DFT results

MgZn₃Te₄, (11-20)-oriented slab, about 11 Å thick, with O for the outermost Te; HISS; calculated smallest direct gap 3.039 eV
In₃Al₂Sb₅ (1 0 0) surface (space group Imm2, #44), 4.5 Å film; HSEsol; calculated smallest direct gap 1.862 eV
GaAl₂As₃ (10-10) surface (space group P6₃mc, #186), 10.4 Å film; GW (G0W0@r2SCAN); calculated smallest direct gap 2.326 eV
zinc-blende BP (space group F-43m, #216); PBEsol; calculated smallest direct gap 3.381 eV; vs measured: BP (F-43m): smallest direct gap 4.25 eV (film, photo- and electroreflectance)
Sr₂GeO₄ (1 0 0) surface (space group P2₁/m, #11), 10.8 Å film; r2SCAN; calculated smallest direct gap 3.845 eV
Ag2S3 (space group Fdd2), (100) surface, 12.0 Å film; r2SCAN; calculated smallest direct gap 1.297 eV
As₅P (space group Aem2, #39), free-standing 2D crystal, 1 layer; HSEsol; calculated smallest direct gap 1.076 eV
CdZn₄SeTe₄ (11-20) surface (space group R3m, #160), 6.4 Å film; HSE06; calculated smallest direct gap 2.536 eV
Hf₂Ti₂SnS₁₀ (space group C2/m, #12), free-standing 2D crystal, 1 layer; HSE06+D3(BJ); calculated smallest direct gap 1.686 eV; hole mass (harmonic mean over directions) 0.317 m_e
Cs₂HgF₄ (space group I4/mmm, #139); HSE06; calculated smallest direct gap 5.210 eV
BeZn3SeTe3 (space group Cm); HISS; calculated smallest direct gap 2.309 eV
SrReO₃ (1 0 0) surface (space group C2/m, #12), 12.3 Å film; HSEsol+SOC; calculated smallest direct gap 1.742 eV